* Mn3Co3Ni2 [P4mm]: rSCAN net magnetization 2.15 Bohr magnetons per atom
* rock salt barium sulphide, uniaxial [110] strain of +1%: GGA-PBEsol calculated Eg^dir 2.088 eV; vs experiment: unstrained BaS (NaCl structure, Fm-3m): smallest direct gap 3.94 eV (2 K, at X)
* Mo4STe7 [Pm], +2.4% shear strain between [100] and [001]: PBE0@PBE calculated Eg^dir 1.832 eV
* rhombohedral KNbO3 [R3m], -0.8% uniaxial strain along [11-20]: PET-OMAD-S (machine-learned potential) min. optical phonon freq. at Γ (imag. as negative) 162.8 cm⁻¹
* Ni3Ru4 [#12]: GGA-PBE average distance from the Ru site to its 5 nearest neighbors 2.591 Å
* Ni4SiGe3 [R3]: LDA (VWN) total DOS at the Fermi energy 0.324 states/eV per atom
* WHfO4 [Cmmm]: DFT-LDA DOS within ~0.2 eV of EF 0.752 states/eV per atom
* Tl2SnGeCl6 [#6]: SevenNet-0 (machine-learned potential) bulk modulus B 10 GPa
* Rb2LuAgI6 [#225]: PBE0@PBE calculated Eg^dir 4.023 eV
* Nb2Mo3 [C2/m], +2% uniaxial strain along [100], other dimensions held: GGA-PBEsol calculated band gap 0.00 eV
* Zn3O4 [#227], biaxially strained by +2.4% in the (111) plane, cell otherwise fixed: MACE-MPA-0 (machine-learned potential) E_strain 10.53 meV per atom, average in-plane stress (tensile positive) 5.987 GPa
* NiCoSn2 [P6/mmm]: GGA-PBEsol density 8.881 g/cc, average nearest-neighbor distance ⟨dNN⟩ 2.583 Å, a-axis lattice constant 5.220 Å, lattice constant c 8.441 Å, average distance from the Ni site to its 10 nearest neighbors 2.615 Å
* Li4In2PbSn [#166]: GGA-PBE V/N 20.5 Å3/atom
* SnHfSi2O8 [#65]: GGA-PBEsol calculated band gap 2.48 eV
* InAl5Sb6 [#156]: r²SCAN (remark: doubtful: it includes the strain energy of another functional's geometry) heat of formation -0.24 eV per atom
* SrZnSi3 [#107]: GGA-PBE heat of formation -0.16 eV per atom
* ZnBi2S4, sheet: GGA-PBEsol E_vac − E_CBM 4.87 eV
* Si5C3Ge2 [Imm2], +2% biaxial strain in the (001) plane: r²SCAN DOS within ~0.2 eV of EF 0.083 states/eV per atom, average in-plane stress (tensile positive) 4.229 GPa
* PdFe [Pm-3m]: GGA-PBE (remark: not the ground state; without LO-TO splitting) ω_max(Γ) 170 cm⁻¹
* sodium orthostannate [#2], uniaxial [001] strain of -1.5%: PET-MAD-S 1.6 (machine-learned potential) V/N 14.7 Å3/atom; vs experiment: unstrained Na4SnO4 (P-1): volume 15.05 Å³/atom (293 K, diffraction)
* D03 triiron silicide: r²SCAN net magnetization 1.54 Bohr magnetons per atom; vs experiment: saturation moment per atom 1.2 μB (DO3, extrapolated to 0 K)
* W3MoSe5Te3 [#6]: DFT-LDA (remark: doubtful) hole effective mass (harmonic mean over directions) 1.274 m_e
* GeSi5 [#119], (001) plane strained biaxially by -2.25%: GW (G0W0 from PBE) calculated band gap 0.81 eV
* Al5PAs4 [#160]: GFN1-xTB (tight binding) (remark: without LO-TO splitting) ω_max(Γ) 418 cm⁻¹
* Ag3Fe [#225]: BLYP net magnetization 0.74 Bohr magnetons per atom
* wurtzite InAs [P63mc]: PBE+D3(BJ) (remark: doubtful) C44 19.63 GPa, ν_VRH 0.312, empirical-model Hv 3.483 GPa, polycrystalline P-wave velocity 3.914 km s⁻¹, speed of sound (shear waves, polycrystal) 2.046 km s⁻¹, Debye temperature from elastic wave velocities 222.8 K; vs experiment: InAs (F-43m): Poisson's ratio 0.3, longitudinal speed of sound 4.28 km/s, transverse speed of sound 2.35 km/s; InAs (sphalerite, F-43m): Vickers hardness 3.3 GPa, Debye temperature 249 K
* ZnTa2O6 [P42/mnm]: PET-OMat-S (machine-learned potential) min. optical phonon freq. at Γ (imag. as negative) 29.64 cm⁻¹
* Si2GeSn [#156], uniaxial [1-100] strain of -0.75%: GGA-PBEsol a-axis lattice constant 4.025 Å, lattice constant c 6.750 Å, density 4.316 g/cc, average nearest-neighbor distance ⟨dNN⟩ 2.446 Å, minimum distance from Si to its nearest neighbors 2.400 Å, largest Si–ligand distance in the first coordination shell 2.597 Å
* Na2TaNbO6 [#146], (0001) plane strained biaxially by -3%: GGA-PBE (remark: without LO-TO splitting) ω_max(Γ) 916 cm⁻¹
* AgCu2Br3 [#63]: AM05 (remark: doubtful: it relaxed to a cell whose proportions differ from the given one's by over 8%) effective mass of electrons 0.40 m_e
* NbSn2 [#70]: DFT-LDA DOS within ~0.4 eV of EF 0.528 states/eV per atom
* Ca2PF [P-3m1]: GGA-PBEsol effective mass of electrons 0.21 m_e